First-principles data

Task: estimate the GGA-PBE result for C14 ScMn2 (#194) (remark: in its own antiferromagnetic order).
Answer: net moment 0.00 μB per atom

Task: estimate the RPBE result for TlAgSe2 (P-31m).
Answer: volume 35.2 Å³ per atom
In the lab, TlAgSe2 (P-31m) shows a volume of 28.01 Å³/atom (diffraction).

Q: What does revPBE give for rhombohedral silver tantalate (#161)?
A: The energy of formation is -1.85 eV per atom.

Task: estimate the DFT-LDA result for copper(II) metaarsenite (#135).
Answer: highest phonon at Γ with LO-TO splitting 767 cm⁻¹

Task: estimate the optB88-vdW result for Sn2Ta2O7 (#227).
Answer: volume 13.9 Å³ per atom
Measurements on Sn2Ta2O7 (Fd-3m) find a volume of 13.04 Å³/atom (diffraction).

Q: What does r2SCAN+U give for manganese sulfate (#63) (remark: in its own antiferromagnetic order)?
A: The net moment is 0.00 μB per atom.

Task: estimate the HISS result for CsYZnSe3 (#63) (using the r2SCAN-rVV10 relaxed structure).
Answer: calculated least direct gap 3.53 eV
Experimentally, it has a band gap of 2.29 eV ((001) face, optical).

Task: estimate the HSEsol result for rhombohedral tetracesium lead hexabromide.
Answer: calculated band gap 4.65 eV
Experiment gives it an optical gap of 3.94 eV (single crystal, 295 K, optical absorption).

Task: estimate the rVV10 result for dolomite calcium magnesium carbonate.
Answer: isotropic shear modulus 46.4 GPa, isotropic Young's modulus 120 GPa, isotropic Poisson's ratio 0.293, elastic constant C11 205 GPa, elastic constant C12 70.4 GPa and elastic constant C13 61.7 GPa
When CaMg(CO3)2 (R-3) is measured, the shear modulus is 45 GPa (dolomite, isotropic polycrystalline average), the Young's modulus is 116.6 GPa (dolomite), the Poisson's ratio is 0.295 (dolomite), the C11 is 204.1 GPa (Brillouin scattering), the C12 is 71 GPa (ultrasonic) and the C13 is 57.4 GPa (ultrasonic).

Q: What does vdW-DF3-opt2 give for Mg2Cu (Fddd)?
A: The lattice constant a is 5.240 Å, the lattice constant b is 8.978 Å and the lattice constant c is 18.208 Å.
Experiment gives it a = 5.284, b = 9.07, c = 18.25 Å (diffraction, on the paper's own axes).

Task: estimate the HISS result for Ce3Ga3Ge2O10S3 (P-62c) (on the r2SCAN structure).
Answer: calculated band gap 4.52 eV

Q: What does PBE0 give for sodium bromate (#198)?
A: The isotropic shear modulus is 17.0 GPa, the isotropic Young's modulus is 42.2 GPa, the isotropic Poisson's ratio is 0.243, the elastic constant C11 is 51.6 GPa, the elastic constant C12 is 15.2 GPa and the elastic constant C13 is 15.2 GPa.
In the lab, NaBrO3 (P213) shows a shear modulus of 16.69 GPa (cubic, single crystal, 300 K, Hill average of single-crystal constants, adiabatic, ultrasonic pulse), a Poisson's ratio of 0.265 (cubic, single crystal, 298 K, Hill average of single-crystal constants, adiabatic, ultrasonic pulse), a C11 of 55.7 GPa (single crystal, 298 K, ultrasonic) and a C12 of 17.6 GPa (single crystal).

Task: estimate the r2SCANh result for cubic La2O3 (Ia-3).
Answer: calculated band gap 4.67 eV
In the lab, La2O3 (C-form, Ia-3) shows an optical gap of 5.6 eV (film, onset of strong absorption, UV absorption edge).

Task: estimate the r2SCAN0 result for ordoñezite (zinc antimonate).
Answer: volume 11.0 Å³ per atom
Experiment gives ZnSb2O6 (P42/mnm) a volume of 11.19 Å³/atom (diffraction).

Q: What does HSEsol give for B1 samarium monotelluride (4f states included as valence states)?
A: The calculated band gap is 0.11 eV.
Experiment gives SmTe (Fm-3m) a band gap of 0.65 eV.

Task: estimate the SCAN result for B1 lanthanum antimonide.
Answer: lattice constant a 6.539 Å
As measured, it has a = 6.49 Å (rock salt).

Q: What does r2SCAN+rVV10 with independent particles and HSE06's gap, where absorption reaches 1 per μm give for Nb3Se5Cl7 (#11) (using the r2SCAN-rVV10 relaxed structure)?
A: The calculated optical gap is 2.44 eV.
In the lab, it shows a band gap of 1.49 eV (monoclinic, 300 K).

Task: estimate the r2SCAN with its own U and V result for kamiokite (Fe2Mo3O8) (using the r2SCAN+U-optimized structure).
Answer: spin moment of Fe 3.49 μB
Experiment gives Fe2Mo3O8 (P63mc) an ordered moment of 4.61 μB (hexagonal polar, for Fe, 1.7 K, neutron powder diffraction).

Task: estimate the GGA-PBE result for B32 LiIn.
Answer: elastic constant C33 34.6 GPa, elastic constant C44 25.0 GPa and elastic constant C66 25.0 GPa
As measured, it has a C44 of 26.66 GPa (single crystal, 293 K, ultrasonic).

Q: What does BLYP give for manganese aluminate spinel (#227)?
A: The energy of formation is -2.73 eV per atom.
Experimentally, MnAl2O4 (Fd-3m) has a formation enthalpy of -501.4 kcal/mol (spinel, 298 K).

Task: estimate the GGA-PBEsol result for D024 HfPd3.
Answer: lattice constant a 5.584 Å and lattice constant c 9.154 Å
Experiment gives it a = 5.593, c = 9.193 Å (D0_24).

Task: estimate the optB88-vdW result for orthorhombic lanthanum gallate (#62).
Answer: energy of formation -2.93 eV per atom

Task: estimate the PBE0 result for delta′-LiAl3 (Pm-3m).
Answer: volume 16.2 Å³ per atom

Q: What does B3LYP give for strontium thiogallate (#70)?
A: The electronic permittivity is 4.58.

Q: What does r2SCAN+rVV10 give for cubic cobalt(II) oxide (#225)?
A: The calculated band gap is 0.82 eV.

Q: What does HSE give for chalcopyrite cadmium germanium arsenide?
A: The calculated band gap is 0.44 eV.
When CdGeAs2 (I-42d) is measured, the band gap is 0.53 eV.

Q: What does revPBE+D3 give for 1T-NiTe2 (P-3m1) (remark: D3 may have made this false)?
A: The lattice constant a is 3.823 Å and the lattice constant c is 5.019 Å.
In the lab, NiTe2 (P-3m1) shows a = 3.855 Å (CdI2-type trigonal (1T), 300 K, powder XRD).

Task: estimate the rev-vdW-DF2 result for CsCl-type PdAl.
Answer: volume 14.3 Å³ per atom

Task: estimate the revPBE result for lead fluoride (#225).
Answer: energy of formation -2.28 eV per atom
In experiments on PbF2 (Fm-3m), the formation enthalpy is -161.6 kcal/mol (β, 298 K).

Task: estimate the QSGW with the vertex result for Ga4SnS7 (#7) (with r2SCAN cell and atomic positions).
Answer: calculated band gap 3.96 eV
In the lab, it shows a band gap of 3.1 eV (monoclinic).

Task: estimate the PBE0 result for chalcopyrite copper gallium sulfide (#122).
Answer: bulk modulus 80 GPa
When it is measured, the bulk modulus is 94 GPa (chalcopyrite).

Task: estimate the HSE result for B20 iron germanide (#198).
Answer: spin moment of Fe 2.89 μB
As measured, it has an ordered moment of 1 μB (for Fe).